Simulation summary

When Ti2Rh2BiAs (space group P-4m2) is calculated with PBEsol (remark: without LO-TO splitting), the highest optical phonon frequency at Γ is 287 cm^-1.
We ran r2SCAN on ordered Ca2NCl0.5I0.5 (space group No. 187) (at 2 GPa) (remark: without LO-TO splitting) and found that its highest optical phonon frequency at Γ is 507 cm^-1.
When CrSi2 (chromium disilicide) (space group No. 70) (+1% (001) biaxial strain) is calculated with r2SCAN (remark: without LO-TO splitting), the highest optical phonon frequency at Γ is 510 cm^-1. Experimentally, CrSi2 (P6222) has a highest zone-centre phonon of 456 cm⁻¹ (the highest Raman-active mode, at 295 K, by Raman spectroscopy, on a single crystal).
We ran HSE06 on La2Mn2O3Te2 (space group No. 139) (in the La2Mn2O3Se2 lattice) (remark: without LO-TO splitting) and found that its highest optical phonon frequency at Γ is 462 cm^-1.
We ran r2SCAN+rVV10 on B1 lead selenide (-0.5% (110) biaxial strain) (remark: without LO-TO splitting) and found that its highest optical phonon frequency at Γ is 52 cm^-1. In the lab, unstrained PbSe (Fm-3m) shows a zone-centre TO phonon of 5.4 meV, or 43.6 cm⁻¹ (far-infrared reflection).
When Mg3S4Sn (space group No. 123) (applied [100]–[001] shear of +5.4%) is calculated with CHGNet 0.3.0 (machine-learned potential) (remark: without LO-TO splitting), the highest optical phonon frequency at Γ is 282 cm^-1.
When rutile tin dioxide (space group No. 136) (+3% (100) biaxial strain) is calculated with PET-OMAD-S+D3(BJ) (machine-learned potential) (remark: without LO-TO splitting), the highest optical phonon frequency at Γ is 719 cm^-1. Measurements on unstrained SnO2 (rutile, P42/mnm) find a highest zone-centre phonon of 776 cm⁻¹ (B2g Raman).
When IrRhScSi2 (space group No. 119) is calculated with PBEsol (remark: without LO-TO splitting), the highest optical phonon frequency at Γ is 539 cm^-1.
We ran r2SCAN+D3(BJ) on ordered Rb0.5Li0.5I (space group No. 63) (remark: without LO-TO splitting) and found that its highest optical phonon frequency at Γ is 322 cm^-1.
We ran CHGNet 0.3.0 (machine-learned potential) on Mo4W5 (space group P-3m1) (+4.5% shear strain between [1-100] and [0001]) (remark: without LO-TO splitting) and found that its highest optical phonon frequency at Γ is 142 cm^-1.
When TiIn6 (space group Fm-3m) is calculated with HSE06 (remark: without LO-TO splitting), the highest optical phonon frequency at Γ is 183 cm^-1.
When AlCo2Si (space group No. 225) (+1.6% equibiaxial strain in (110), other strain components zero) is calculated with MACE-MPA-0 (machine-learned potential) (remark: without LO-TO splitting), the highest optical phonon frequency at Γ is 337 cm^-1.